Computed values

compound & symmetry & functional & ΔE$_{f}$ [eV atom⁻¹] & experiment \\
\hline
cubic Sm$_{3}$Au$_{3}$Bi$_{4}$ & I-43d, cubic & DFT-r2SCAN & -0.82 & - \\
cubic Fe$_{7}$Rh & Im-3m, cubic & DFT-r2SCAN & -0.07 & - \\
monoclinic Sc$_{2}$V$_{3}$O$_{8}$ & C2/m, monoclinic & DFT-HSE06 & -3.10 & - \\
monoclinic Ra$_{3}$La(CN$_{2}$)$_{2}$F$_{5}$ & Cm, monoclinic & DFT-HSE06 & -2.35 & - \\
BaNiIr2 & R3m & DFT-r2SCAN & -0.21 & - \\
trigonal MoSeS & P-3m1, trigonal & r²SCAN+rVV10 & -0.86 & - \\
cubic AcFeO$_{3}$ & Pm-3m, cubic & r²SCAN+U & -2.84 & - \\
monoclinic BaPtI$_{6}$ & C2/c, monoclinic & DFT-r2SCAN & -0.91 & - \\
Np2O2S & P-3m1 & DFT-r2SCAN & -3.15 & - \\
infinite-layer SrFeO$_{2}$ & - & DFT-r2SCAN & -2.25 & - \\
monoclinic CdP$_{4}$ & P2$_{1}$/c, monoclinic & DFT-r2SCAN & -0.14 & - \\
CaAl12Si4O27 & P-3 & r²SCAN+rVV10 & -3.29 & - \\
monoclinic Ra$_{6}$Ca$_{7}$H$_{26}$ & C2/m, monoclinic & DFT-r2SCAN & -0.54 & - \\
W3Co3N & Fd-3m & DFT-r2SCAN & -0.06 & - \\
orthorhombic Fe$_{3}$Ir$_{13}$ & Amm2, orthorhombic & DFT-r2SCAN & -0.06 & - \\
monoclinic PbHg$_{2}$O$_{4}$ & C2/m, monoclinic & DFT-r2SCAN & -0.62 & - \\
orthorhombic V$_{2}$Mn$_{3}$Ga & Cmmm, orthorhombic & DFT-r2SCAN & -0.28 & - \\
triclinic Ca$_{3}$V$_{10}$O$_{25}$ & P1, triclinic & r²SCAN+U & -2.60 & - \\
tetragonal Mn$_{6}$RhPt & P4/mmm, tetragonal & DFT-r2SCAN & -0.39 & - \\
A15 Nb$_{3}$Sn & Pm-3n, cubic & DFT-r2SCAN & -0.23 & NbSn0.3333 (alloy, Pm-3n): formation enthalpy -21.59 kJ/mol (298 K, Knudsen effusion mass spectrometry at high temperature) \\
rhombohedral Fe$_{6}$Ga & R-3m, rhombohedral & DFT-r2SCAN & -0.07 & - \\
AlGeTe3 & R-3 & r²SCAN+rVV10 & -0.30 & - \\
hexagonal MgMn$_{2}$ & P6$_{3}$/mmc, hexagonal & DFT-r2SCAN & 0.04 & - \\
tetragonal CoSn$_{2}$ & I4/mcm, tetragonal & DFT-r2SCAN & 0.11 & - \\
rhombohedral Bi$_{6}$IO$_{12}$ & R-3, rhombohedral & DFT-r2SCAN & -1.05 & - \\
Ca3V2O7 & P21 & r²SCAN+U & -3.00 & - \\
cubic FeBe$_{3}$ & Pm-3m, cubic & OFR2 & -0.20 & - \\
Li2BeSiO4 & Pc & r²SCAN+rVV10 & -2.87 & - \\
rhombohedral BiScO$_{3}$ & R3c, rhombohedral & r²SCAN+rVV10 & -2.61 & - \\
tetragonal ZrZn$_{2}$Sn & P4/mmm, tetragonal & DFT-r2SCAN & -0.35 & - \\
SrCa(O2)2 & C2 & DFT-r2SCAN & -2.12 & - \\
monoclinic Na$_{6}$TeO$_{6}$ & P2$_{1}$/c, monoclinic & DFT-r2SCAN & -1.61 & - \\